At the SevenNet-0 (machine-learned potential) level, CrFePd6 (I4mm) (+0.75% strain applied along the [110] axis) shows an E(ε) − E(0) of 0.358 meV/atom and an applied uniaxial stress (σ > 0 for tension) of 1.007 GPa.
At the PBEsol+D3(BJ) level, fluorite-type AuIn2 ((001)-plane biaxial strain: -0.5%) shows a DOS near E_F (about ±0.2 eV) of 0.329 states/eV per atom, a Fermi-surface average of v_F of 11.64 10⁵ m/s, an E(ε) − E(0) of 0.413 meV/atom and an average in-plane stress (tensile positive) of -0.582 GPa.
At the PBEsol level, NiSi2 (Fm-3m) (-3% strain applied along the [110] axis) shows a V/N of 13 Å³/atom. When unstrained NiSi2 (Fm-3m) is measured, the volume is 13.17 Å³/atom (diffraction).
According to PBEsol, thortveitite (Sc2Si2O7) (C2/m) ((001)-plane biaxial strain: +1%) has an E(ε) − E(0) of 1.488 meV/atom and an average in-plane stress (tensile positive) of 2.292 GPa.
At the SevenNet-l3i5 (machine-learned potential) level, YPb2BiO6 (Fm-3m) shows an E_form of -1.5 eV per atom.
At the r2SCAN level, wurtzite ZnTe (P63mc) shows a V/N of 28 Å³/atom. Experimentally, it has a volume of 27.59 Å³/atom (diffraction).
At the LDA level, hcp Co shows a DOS near E_F (about ±0.2 eV) of 0.929 states/eV per atom, a degree of spin polarisation around E_F of -48.31 % and a maximum local spin moment of 1.563 Bohr magnetons. As measured, Co (P63/mmc) has an ordered moment of 1.71 μB (powder, for Co).
According to GFN1-xTB (tight binding), WNb3Se7Te (P3m1) (+1.5% biaxial strain in the (0001) plane, other dimensions held) has a DOS near E_F (about ±0.4 eV) of 0.842 states/eV per atom, an E(ε) − E(0) of 3.288 meV/atom and an average in-plane stress (tensile positive) of 1.718 GPa.